Calculated properties

- HfSeTe [C2/m], neutral Hf(i) center, 36 atoms/cell: optB88-vdW density of states within about 0.4 eV of the Fermi level 0.333 states/eV per atom
- GeSb2Se2Te2 [Cm], I substituting for Te (next to 3 Sb), 1 in 12: rVV10 substitution energy -0.03 eV
- Ge10SiSn [P3m1], neutral Si(Sn) center, vs. pure elements, 48 atoms/cell: PET-OMAD-S (machine-learned potential) formation energy -0.23 eV
- YSc4AlN6 [C2/m]: r2SCAN+D3(BJ) (remark: doubtful) mean electron effective mass 0.28 m_e
- NbPd2 [I4/mmm], (100) surface, 6.7 Å film: r2SCAN mean distance to the nearest neighbour 2.631 Å, distance between the film's outermost nuclei 4.979 Å, shortest distance between two atoms 2.602 Å
- Mg7Sn [I4/mmm], (100) surface, 6.7 Å film: r2SCAN work function 3.69 eV
- MgRh2Si [Fm-3m], (110) surface, 10.5 Å film: LDA (VWN) (remark: doubtful) density of states within about 0.2 eV of the Fermi level 0.370 states/eV per atom
- AgAsIn2Te2 [I-4m2]: optB88-vdW volume 33.2 Å³/atom
- InNp2Pt2 [P4/mbm], Hf(Np) center, 1 in every 12 substituted: PBEsol (remark: not the ground state) density of states within about 0.4 eV of the Fermi level 2.514 states/eV per atom, spin polarisation near the Fermi level 75.28 %, net spin moment of the cell 39.84 μB, largest spin moment on one atom 3.263 μB
- Fe4Ni3 (11-20) surface [R3m], 6.2 Å thick: PBEsol net magnetic moment 1.84 μB/atom
- ilmenite-type magnesium metasilicate, Cr(Mg) center, 1 in every 8 substituted: r2SCAN (remark: doubtful: the run may have ended in a false, metastable or unconverged electronic or spin state) substitution energy 3.58 eV
- Mo2NbW5 [I4/mmm]: optPBE-vdW density of states within about 0.4 eV of the Fermi level 0.470 states/eV per atom
- chalcopyrite copper gallium telluride, ε_biaxial = +2%, strain plane (001): PBEsol lattice constant a 6.104 Å, lattice constant c 11.68 Å; vs experimental value: unstrained CuGaTe2 (chalcopyrite, I-42d): a = 6 Å (300 K)
- AuBa2 [I41/amd], Zn(Au) center, 1 in every 8 substituted: PET-OMat-S (machine-learned potential) substitution energy 1.44 eV
- Ga3Ge2PtSc2Y (010) surface [Amm2], 5.9 Å thick: PBEsol work function 3.62 eV
- CuLaMgZn (110) surface [F-43m], 9.7 Å thick: HISS work function 2.99 eV
- FeNi5 [Amm2], neutral Fe-on-Ni antisite (site 3 of 5), 36-atom cell: r2SCAN density of states within about 0.4 eV of the Fermi level 0.936 states/eV per atom, spin polarisation near the Fermi level -68.52 %, net spin moment of the cell 40.5 μB, largest spin moment on one atom 3.088 μB
- B3CCo2La2 [P1]: HSE06 (remark: doubtful: the average over energy may be far from the value at the Fermi level itself, and can even change the other way) density of states within about 0.4 eV of the Fermi level 0.294 states/eV per atom
- Al7As3P4 [Cm], neutral V(Al) center (site 1 of 7), vs. pure elements, 42 atoms/cell: PET-OMat-S (machine-learned potential) formation energy 4.63 eV
- As2Ge2Sr [R-3m], freestanding sheet, number of layers: 1: r2SCAN calculated band gap 0.96 eV
- P5Sb (001) surface [P21/m], 16.3 Å thick: rVV10 (remark: doubtful: it includes the strain energy of another functional's geometry) surface energy 0.57 J/m2
- O5TaV [Pnma], As(O) center (site 1 of 4), 1 in every 20 substituted: r2SCAN+D3(BJ) (remark: doubtful) net spin moment of the cell 0.500 μB, largest spin moment on one atom 0.232 μB
- Ruddlesden-Popper strontium orthotitanate, Te(Ti) center, 1 in every 5 substituted: vdW-DF3-opt1 calculated widest gap near the Fermi level 1.443 eV, calculated gap between filled and empty levels 0.958 eV; vs experimental value: undoped Sr2TiO4 (K2MgF4-type layered perovskite, I4/mmm): band gap = 3.46 eV (powder, diffuse reflectance spectroscopy)
- As2CaFeNi, film with its surfaces parallel to the (100) planes, thickness ≈ 8 Å, P substituted for the outermost As: PBEsol work function 4.30 eV
- Hf3In3Rh2 [P-62m], Ir(Rh) center, 1 in every 6 substituted: HSE06 density of states within about 0.4 eV of the Fermi level 0.344 states/eV per atom
- ordered In0.125Al0.875N [Cm], neutral V(Al) center (site 1 of 5), vs. pure elements, 32 atoms/cell: r2SCAN formation energy 8.96 eV
- Br6Cs2NaTi [Fm-3m]: PBEsol (remark: without LO-TO splitting) highest zone-center phonon frequency 246 cm-1
- AlLa2Mg [P4/mmm], neutral Mg(Al) center, 32 atoms/cell: PBEsol density of states within about 0.4 eV of the Fermi level 0.850 states/eV per atom
- Co2Fe3Pd [P4/mmm], Pt(Fe) center (site 3 of 3), dopant: Pt, 16.7%: PBEsol density of states within about 0.4 eV of the Fermi level 0.917 states/eV per atom, spin polarisation near the Fermi level -52.34 %, net spin moment of the cell 21.58 μB, largest spin moment on one atom 2.801 μB
- MgS8V4 (001) surface [F-43m], 4.9 Å thick: LDA (remark: doubtful: it includes the strain energy of another functional's geometry) surface energy 0.59 J/m2
- AsPdS (001) surface [P213], 8.9 Å thick: r2SCAN+SOC (remark: doubtful: it includes the strain energy of another functional's geometry) surface energy 0.52 J/m2
- Nb3Pd (010) surface [Cmmm], 8.7 Å thick: HSE12s density of states within about 0.2 eV of the Fermi level 0.873 states/eV per atom